First-principles data

According to r2SCAN+rVV10, corundum-type V2O3 (space group R-3c, rhombohedral) has a calculated Eg of 0.0 eV. Measurements on V2O3 (C2/c) find a band gap of 0.6 eV (at an unstated temperature).
According to HSE06, SrTa2O6 (space group C2/m, monoclinic) has a calculated Eg of 5.8 eV. As measured, SrTa2O6 (phase not stated) has a band gap of 4.4 eV (powder).
At the SCAN0 level, HgSe (space group P3221, trigonal) (-2.25% [1-100] uniaxial strain) shows a calculated Eg of 2.8 eV. As measured, unstrained HgSe (F-43m) has a band gap of 0.0 eV (zero-gap material).
At the LDA level, InAl2P3 (space group P3m1, trigonal) (at a pressure of 2 GPa) shows a calculated Eg of 1.1 eV.
According to LDA, Ba3Mg2As4 (space group C2/m) (at 6 GPa) has a calculated Eg of 0.0 eV.
According to r2SCAN, KRbHgTe (space group F-43m) has a calculated Eg of 2.3 eV.
According to HSE06, Li3YAs2 (space group P-3m1) has a calculated Eg of 0.7 eV.
According to WC, NbAuLi (space group Cmme, orthorhombic) (at a pressure of 6 GPa) has a calculated Eg of 0.0 eV.